First-principles data

* MgCl2, sheet: LDA calculated band gap 6.38 eV
* orthorhombic MgY2NiAu in Cmmm: PBEsol calculated band gap 0.00 eV
* rhombohedral ZnHfO3 in R3c: PBE0@PBE calculated band gap 6.22 eV
* orthorhombic TiW in Cmmm, [001] axis strained uniaxially by +1.2%: r2SCAN calculated band gap 0.00 eV
* trigonal AlTaC2 in P3m1: PBE calculated band gap 0.00 eV
* rhombohedral NaLiNb2O6 in R3: vdW-DF calculated band gap 3.11 eV
* orthorhombic VSbO5 in Amm2: SCAN calculated band gap 0.62 eV
* h-MgO in P63/mmc, at 16 GPa: GW (G0W0 from PBE) calculated band gap 6.44 eV; vs expt.: MgO (rock-salt, Fm-3m) at ambient pressure: band gap = 8.0 eV (approximate value)
* trigonal HfSiC2 in P3m1: HSE06@PBE calculated band gap 1.76 eV
* SnSi3 in P-4m2, -1% biaxial strain in the (110) plane: GW (G0W0 from PBE) calculated band gap 0.58 eV
* cinnabar cadmium telluride in P3_121, fixed HgTe cell: HSE06@PBE calculated band gap 0.92 eV; vs expt.: unstrained CdTe (zinc blende, F-43m): band gap = 1.5 eV
* orthorhombic tridymite (SiO2) in C2221, +1.5% biaxial strain in the (001) plane, other dimensions held: HSE06@PBE calculated band gap 7.36 eV; vs expt.: unstrained SiO2 (quartz, P3121): band gap = 9.0 eV (approximate)
* monoclinic AuSbTe2O8 in P2: LDA calculated band gap 0.58 eV
* orthorhombic titanium(III) oxychloride in Pmmn, ε_biax = +1.5% in the (001) plane: r2SCAN calculated band gap 0.00 eV; vs expt.: unstrained TiOCl (orthorhombic FeOCl type, Pmmn): band gap = 2.0 eV (optical spectroscopy)
* tetragonal Na3ScF2Br4 in I4/mmm: r2SCAN calculated band gap 3.98 eV
* rhombohedral ordered Hf0.5Zr0.5O2 in R-3m: HSE06@PBE calculated band gap 5.48 eV